tetragonal ZnBe2I4Br2 (space group P4_2/m) was studied in r2SCAN+rVV10, where its V/N equals 32.1 Å^3/atom.

Within r2SCAN+rVV10, rhombohedral InGeSbSe4 (space group R3m) is found to have a V/N of 25.0 Å^3/atom.

Within DFT-r2SCAN, triclinic LiMoO2(PO4) (space group P1) is found to have a V/N of 13.3 Å^3/atom. When LiMoO2(PO4) (P21/c) is measured, the volume is 12.47 Å³/atom (293 K, diffraction).

Within optB86b-vdW, orthorhombic TaI2Cl2 (space group Immm) is found to have a V/N of 30.0 Å^3/atom.